| Compound | Symmetry | Case | Theory | Remark | Calculated VBM–CBM gap [eV] | observed |
|---|---|---|---|---|---|---|
| (100) ordered Mg0.2Cd0.8Se surface | #82 | 9.6 Å thin film | HISS | - | 1.97 | - |
| BaCdS2 | Pnma | (001) surface, 13.8 Å film | DFT (LDA) | - | 1.94 | - |
| YFBr2 | Immm | sheet, 2 layers | HSEsol | - | 4.89 | - |
| (100) Al4InAs3Sb2 surface | #5 | 14.1 Å thin film | HSEsol | - | 1.02 | - |
| (100) Ga2ZnPdSr surface | #119 | 8.7 Å thin film | DFT-PBEsol | - | 0.00 | - |
| Cd3ZnSSeTe2 | #6 | - | DFT-PBEsol | - | 0.41 | - |
| (110) AlPd2Y3 surface | #123 | 7.3 Å thin film | AM05 | - | 0.00 | - |
| CdHgZn2Se4 | Pm | - | DFT-HSE06 | - | 1.27 | - |
| (110) HfCu2Se2Te surface | #12 | 3.8 Å thin film | DFT-HSE06 | - | 1.98 | - |
| (100) NiMnYGe2 surface | #119 | 4.0 Å thin film | DFT-PBEsol | - | 0.00 | - |
| (110) half-Heusler IrZrAs surface | #216 | 4.3 Å thin film | HSE12s | - | 0.31 | - |
| InPt2Sr2 | #15 | - | vdW-DF3-opt2 | - | 0.00 | - |
| AlCuNb | #107 | - | HISS | - | 0.00 | - |
| SnHf2Se6 | #162 | freestanding sheet, 1 ML | HSE06+D3 | - | 0.88 | - |
| ordered Ta0.5Nb0.5W | #225 | - | PBEsol+DMFT | - | 0.00 | - |
| PbLiTeF | #129 | - | DFT-HSE06 | - | 1.76 | - |
| Cd2ZnTe3 | Cc | - | GW (G₀W₀@r2SCAN) | - | 1.81 | - |
| GaAgSc | - | film with its surfaces parallel to the (100) planes, film thickness ca. 9 Å, Miller–Bravais indices {11-20} in the underlying hexagonal lattice | HSE03 | - | 0.00 | - |
| (11-20) GaRbSbH surface | #156 | 8.7 Å thin film | HISS | - | 2.16 | - |
| (010) SnAu2Ba2 surface | #71 | 9.6 Å thin film | DFT-HSE06 | - | 0.00 | - |
| Sc2Ag2C | R-3m | (11-20) surface, 9.7 Å film | HSEsol | - | 0.00 | - |
| (100) NiAsS surface | #29 | 8.4 Å thin film | DFT-HSE06 | - | 0.00 | - |
| TlHgCsCl6 | #149 | - | GAM | - | 2.33 | - |
| AlNi4Nb | #216 | - | DFT-HSE06 | - | 0.00 | - |
| HfZr2Ga2 | P4/mbm | - | BLYP | - | 0.00 | - |
| Al6Cu3Ir | - | film with its surfaces parallel to the (11-20) planes, approximately 8 Å thick, with Co on the outermost Al sites | HISS | - | 0.00 | - |
| (100) AlRu2La2 surface | #71 | 6.0 Å thin film | r2SCAN+SOC | - | 0.00 | - |
| (0001) Au3Mn surface | #194 | 7.0 Å thin film | DFT-r2SCAN | not the ground state | 0.00 | - |
| (100) ordered Mg0.5Zn0.5O surface | #59 | 4.5 Å thin film | DFT-HSE06 | - | 1.10 | Mg0.5Zn0.5O (alloy, P63mc): band gap = 4.5 eV (film) |
| (010) ordered Cs0.4Li0.6At surface | #12 | 9.6 Å thin film | TASK | doubtful | 5.48 | - |
| CoRh3Zr4 | #6 | - | DFT-r2SCAN | - | 0.00 | - |
| ZrB12 | Fm-3m | (001) surface, 11.0 Å film | sX-LDA | - | 0.00 | bulk ZrB12 (Fm-3m): band gap = 0 eV (a metal, no gap) |